DFT results

HSE06+D3 gives SO2Cl2 (sulfuryl dichloride) in Fdd2 (at 2 GPa) a mean electron effective mass of 1.51 m_e.
PBEsol predicts that Cu3Ni3Co in I4mm has a spin polarisation near the Fermi level of -67.21 % and a largest spin moment on one atom of 1.611 μB.
r2SCAN gives Zn3CoEu in Pm-3m (at 15 GPa) a density of states within about 0.2 eV of the Fermi level of 0.578 states/eV per atom, a spin polarisation near the Fermi level of 50.89 % and a largest spin moment on one atom of 6.488 μB.
EAM (force field) gives AlAg7 in Fmmm (shear strain of +4.5% between the [010] and [100] directions) an energy relative to the unstrained cell of 4.843 meV/atom and a shear stress of 2.033 GPa.
AK13 gives RbCaH3 (rubidium calcium hydride) in Pm-3m a mean electron effective mass of 0.88 m_e.
MACE-MPA-0 (machine-learned potential) predicts that ReCoAs2 in P63/mmc has a shear modulus (Hill average) of 43.26 GPa, a Young's modulus (Hill average) of 121.0 GPa, an elastic constant C11 of 205.9 GPa, an elastic constant C12 of 178.8 GPa, an elastic constant C13 of 184.8 GPa and an elastic constant C33 of 331.1 GPa.
HSE06 predicts that FeCo3Pt in P21/m has a density of states within about 0.2 eV of the Fermi level of 0.269 states/eV per atom, a spin polarisation near the Fermi level of -28.81 % and a largest spin moment on one atom of 3.421 μB.
Experiment gives unstrained Mn2V2O7 (C2/m) a volume of 12.85 Å³/atom (diffraction). r2SCAN gives thortveitite-type manganese(II) pyrovanadate (-0.8% (001) biaxial strain) a volume of 12.3 Å³/atom.
In experiments on unstrained Zn3V2O8 (Cmce), the band gap is 2.96 eV (powder, UV-vis absorption edge with integrating sphere). RS-DDH predicts that Zn3V2O8 (trizinc divanadate) in R-3m (+2% biaxial (0001) strain at constant perpendicular cell length) has a theoretical smallest direct gap of 5.376 eV.
PBEsol gives AgSc5S8 in F-43m a mean electron effective mass of 0.60 m_e.
r2SCAN+rVV10 gives InBiSe2 in R3m a theoretical band gap of 0.53 eV.
r2SCAN gives Pb2Cd2SnSe5 in R3m (R3m order with 12% unlike pairs) an energy relative to the R-3m order with 0% unlike pairs of -1.957 meV/atom.